First-principles data

Compound, Space group, Case, Method, Remark, Result, experiment
Mo-Al compound MoAl12, "Im-3, cubic", "Nb at the Al position, substituted fraction x = 1/48", r2SCAN, -, DOS within ~0.4 eV of EF 0.341 states/eV per atom, -
La-Hf-Bi compound La3HfBi5, "P63/mcm, hexagonal", "Zr at the La position, substituted fraction x = 1/12", HSE06, doubtful, DOS within ~0.4 eV of EF 0.248 states/eV per atom, -
Zr-Pt-Zn compound ZrPt6Zn5, "C2/m, monoclinic", "neutral vacant Pt site (next to 4 Pt, 7 Zn and 1 Zr), 36-atom supercell", HSE06, -, DOS within ~0.4 eV of EF 0.220 states/eV per atom, -
yttrium nickel copper arsenide (Y2Ni4CuAs3), "P-4m2, tetragonal", "neutral vacant As site (4-fold site), 30-atom supercell", r2SCAN, "doubtful: the average over energy may be far from the value at the Fermi level itself, and can even change the other way", DOS within ~0.4 eV of EF 0.634 states/eV per atom, -
ordered Fe3Ga2Si1.5Ge2.5, "Amm2, orthorhombic", -, LDA, -, DOS within ~0.4 eV of EF 0.443 states/eV per atom, -
La4Te2SeS, P2/m, "P substituting for Se, 1 in 4", SOGGA, "doubtful: the average over energy may be far from the value at the Fermi level itself, and can even change the other way", DOS within ~0.4 eV of EF 0.512 states/eV per atom, -
Ta-Ni-Al compound TaNi3Al2, "P4/mmm, tetragonal", -, LDA, -, DOS within ~0.4 eV of EF 0.648 states/eV per atom, -
yttrium aluminum nitride (Y3AlN), "Pm-3m, cubic", -, MS1, -, DOS within ~0.4 eV of EF 0.383 states/eV per atom, -
Sc4SiTe3, "P2/c, monoclinic", -, HSEsol, -, DOS within ~0.4 eV of EF 0.355 states/eV per atom, -
TaSn3S7Se, "P3m1, trigonal", -, rev-vdW-DF2, -, DOS within ~0.4 eV of EF 0.201 states/eV per atom, -
Rh-Pt-In compound Rh2PtIn, "P4/mmm, tetragonal", "Zn at the In position, substituted fraction x = 1/8", PBEsol, -, DOS within ~0.4 eV of EF 0.924 states/eV per atom, -
Nb2Fe3Co, P63/mmc, "Al substituting for Fe, 1 in 18", r2SCAN+rVV10, -, DOS within ~0.4 eV of EF 0.972 states/eV per atom; spin polarization around the Fermi energy 12.74 %; total magnetization of the cell 50.8 μ_B; maximum site-projected spin moment 2.666 μ_B, -
Pd-Ni compound PdNi6, "I4/mmm, tetragonal", "Au at the Pd position, substituted fraction x = 1/5", r2SCAN, -, DOS within ~0.4 eV of EF 1.191 states/eV per atom; spin polarization around the Fermi energy -73.99 %; total magnetization of the cell 23.67 μ_B; maximum site-projected spin moment 0.836 μ_B, -
cobalt boride (Co2B), "I4/mcm, tetragonal", -, OFR2, -, DOS within ~0.4 eV of EF 0.896 states/eV per atom; spin polarization around the Fermi energy -52.36 %; maximum site-projected spin moment 1.172 μ_B, "ordered moment 0.764 μB (for Co, saturation magnetization)"
Fe6CSi2, "P-62m, hexagonal", "In at the Si position, substituted fraction x = 1/6", r2SCAN+rVV10, -, DOS within ~0.4 eV of EF 0.446 states/eV per atom; spin polarization around the Fermi energy -55.84 %; total magnetization of the cell 39.3 μ_B; maximum site-projected spin moment 2.514 μ_B, -
La-Ru-In compound La9Ru4In5, "I4/mmm, tetragonal", "neutral vacant In site (8-fold site), 36-atom supercell", r2SCAN, -, DOS within ~0.4 eV of EF 0.778 states/eV per atom, -
barium vanadium oxide (Ba5V5O14), "P-3m1, trigonal", -, r2SCAN, "doubtful: the run may have ended in a false, metastable or unconverged electronic or spin state", DOS within ~0.4 eV of EF 0.264 states/eV per atom; spin polarization around the Fermi energy 96.57 %, -
LaCoBC, "Cc, monoclinic", -, HSE06, "doubtful: the average over energy may be far from the value at the Fermi level itself, and can even change the other way", DOS within ~0.4 eV of EF 0.357 states/eV per atom, -
Ag-Zn-Al compound Ag2Zn5Al, "I4/mmm, tetragonal", -, HSE06, -, DOS within ~0.4 eV of EF 0.256 states/eV per atom, -
ordered HfNbS3.5Te0.5, "Cm, monoclinic", "As at the S position (site 2 of 7), substituted fraction x = 1/14", LDA, -, DOS within ~0.4 eV of EF 0.440 states/eV per atom, -
Ir-Ag-Zn compound IrAg2Zn5, "C2/m, monoclinic", "neutral Zn on the Ag site, 32-atom supercell", vdW-DF-cx, -, DOS within ~0.4 eV of EF 0.282 states/eV per atom, -
Ba-Mg-Pt-Zn compound BaMgPt2Zn, "I-4m2, tetragonal", -, GAM, -, DOS within ~0.4 eV of EF 0.354 states/eV per atom, -
Ca-Mg-La compound CaMg2La, "Fm-3m, cubic", -, r2SCAN+SOC, -, DOS within ~0.4 eV of EF 0.828 states/eV per atom, -
L12 CrPt3, -, "Zn at the Pt position, substituted fraction x = 1/24", HISS, -, DOS within ~0.4 eV of EF 0.441 states/eV per atom; spin polarization around the Fermi energy 5.17 %; total magnetization of the cell 30.83 μ_B; maximum site-projected spin moment 3.487 μ_B, -
Ba-Rh-Zn compound BaRhZn2, "R3m, rhombohedral", "Co at the Rh position, substituted fraction x = 1/8", PBEsol, -, DOS within ~0.4 eV of EF 0.558 states/eV per atom, -
Ca4LaSe5, I4/mmm, "neutral Ca vacancy (site 2 of 2), 30-atom cell", r2SCAN, -, DOS within ~0.4 eV of EF 0.081 states/eV per atom, -
W-Ru compound WRu12, "Im-3, cubic", "Au at the Ru position, substituted fraction x = 1/24", LAK, -, DOS within ~0.4 eV of EF 1.033 states/eV per atom, -
Ta3Nb2VN3, Cm, -, r2SCAN, -, DOS within ~0.4 eV of EF 0.428 states/eV per atom; excess enthalpy over a mechanical mixture of Cm TaNbN and Cm TaVN 9.336 meV per atom, -
barium gallium silicide (Ba5GaSi2), "I4/mcm, tetragonal", "neutral Si self-interstitial, 32-atom supercell", r2SCAN, -, DOS within ~0.4 eV of EF 0.724 states/eV per atom, -
Y-Ru-Al compound Y3Ru2Al9, "Immm, orthorhombic", "neutral vacant Y site (17-fold site), 42-atom supercell", r2SCAN, -, DOS within ~0.4 eV of EF 0.443 states/eV per atom, -
Hf2NbCN2, I4mm, -, HSE06, -, DOS within ~0.4 eV of EF 0.266 states/eV per atom, -
BaMg6Ag4, P-6m2, "In substituting for Mg (11-fold site), 1 in 18", r2SCAN+SOC, -, DOS within ~0.4 eV of EF 0.499 states/eV per atom, -